With DFT-PBEsol, we obtain for a (110)-oriented slab of Al1 Co1 Ti1 V1 (around 8 Å in thickness) a net magnetic moment μ of 0.63 μB per atom.
Calculations on the point defect Te_In (site 1 of 2) in indium vanadate-I (25% Te substitution) with LDA+U yield a total spin moment ms of the cell of 1 μ_B and a maximum atom-resolved spin moment of 0.306 μ_B.
Calculations on H1 Hg1 I1 (#1) with PET-OMat-S+D3(BJ) (machine-learned potential) (remark: without LO-TO splitting) yield a maximum zone-center phonon frequency (no LO-TO splitting) of 4162 cm-1.
Calculations on Cd5CuZnSTe6 (P1) (middle pair) with hybrid DFT (HSE06) (remark: doubtful: it includes the strain energy of another functional's geometry) yield a pair interaction energy (negative = attractive) of -0.040 eV.
With DD-RSH-CAM, we obtain for TiSi3O8 (Pmmm) a computed widest gap in the density of states around EF of 4.179 eV and a computed E_LUMO − E_HOMO of 4.179 eV.
With DFT-PBEsol, we obtain for the (112̄0) C1 Rh1 V2 surface (#160) (film 8.5 angstroms in thickness) an E_surf of 3.17 J/m2.
With hybrid DFT (HSE06), we obtain for the (100) Ag1 Ca2 surface (#139) (film 7.3 angstroms in thickness) a vacuum work function of 2.94 eV.
Calculations on the (001) lithium oxide surface (#136) (film 9.2 angstroms in thickness) with GW (G0W0@r²SCAN) (remark: doubtful) yield a computed energy band gap of 5.62 eV. Experiment gives bulk Li2O (Fm-3m) a band gap of 8.0 eV.
Calculations on the (001) Ag4 Cu1 surface (#63) (film 8.0 angstroms in thickness) with DFT (r2SCAN) (remark: doubtful: the k-mesh, or the interpolation on it, may be too coarse) yield a near-Fermi-level density of states (DOS, window half-width ≈ 0.2 eV) of 0.290 states/eV per atom.
With DFT (r2SCAN), we obtain for a neutral Pt-on-Ni antisite (14-fold site) in RuPt2Ni2Al5 (P4mm) (40-atom cell) a near-Fermi-level density of states (DOS, window half-width ≈ 0.4 eV) of 0.355 states/eV per atom.
With DFT (r2SCAN), we obtain for Ca3 Ga1 Zn2 (#164) a formation energy of -0.32 eV per atom.
Calculations on the point defect Sb_Sn (next to 3 Ge and 1 Si) in ordered Si₀.₅Ge₀.₂₅Sn₀.₂₅ (#156) (sublattice concentration 1/12) with DFT-PBEsol (remark: doubtful) yield a substitutional energy of 0.39 eV.
With TASK, we obtain for Bi substituting for Te in CuAlSTe (Cc) (1 in 8) a total spin moment ms of the cell of 0.988 μ_B and a maximum atom-resolved spin moment of 0.272 μ_B.
Calculations on Ti2Nb5Mo (I4/mmm) with WC yield a near-Fermi-level density of states (DOS, window half-width ≈ 0.4 eV) of 1.475 states/eV per atom.
Calculations on the neutral point defect V_Ni (4-fold site) in Cu1 Ni5 Te8 (#119) (28-atom supercell, referenced to the pure elements) with DFT (r2SCAN) yield a formation enthalpy of 0.24 eV.
Calculations on As1 Cr1 Mn1 Ru1 (#216) with PET-OMat-S (machine-learned potential) yield a formation energy of -0.06 eV per atom.
Calculations on the (100) surface of SrCo2Ga2 (I4/mmm) (6.2 Å film) with HISS (remark: doubtful: it includes the strain energy of another functional's geometry) yield an E_surf of -0.06 J/m2.
With r²SCAN+D3(BJ), we obtain for Ag1 Ru1 Sc1 Zr1 (#99) a near-Fermi-level density of states (DOS, window half-width ≈ 0.2 eV) of 0.794 states/eV per atom and a mean carrier speed at the Fermi energy of 3.571 10⁵ m/s.
Calculations on a free-standing 2D crystal of indium sulfide (#36) (layer number N = 1) with rVV10 (remark: doubtful) yield a harmonic mean of the directional hole effective masses of 1.460 m0.
With hybrid DFT (HSE06), we obtain for the point defect As_Se (10-fold site) in Bi2 O2 Se3 Sr2 (#12) (sublattice concentration 1/9) a computed widest gap in the density of states around EF of 1.442 eV and a computed E_LUMO − E_HOMO of 0.000 eV.
With DFT-PBEsol, we obtain for Ta substituting for Nb in Ba2EuNbO6 (I4/m) (1 in 4) a unit cell dimension a of 5.948 Å, a lattice parameter c of 8.552 Å, an average bond length at the dopant site (6 nearest neighbors) of 1.995 Å and a ΔV_atom/V_atom of 0.051 %.
Calculations on Br1 Na1 O2 S1 (#11) with DFT (r2SCAN) (remark: doubtful: it relaxed to a cell whose proportions differ from the given one's by over 8%) yield a mean atomic volume of 21.2 Å3/atom.
Calculations on BaCuCrS3 (P21/m) with DFT (r2SCAN) (remark: doubtful) yield a harmonic mean of the directional hole effective masses of 0.951 m0.
Calculations on As1 Ba1 F1 Hg1 (#129) with DFT (r2SCAN) yield a formation energy of -1.92 eV per atom.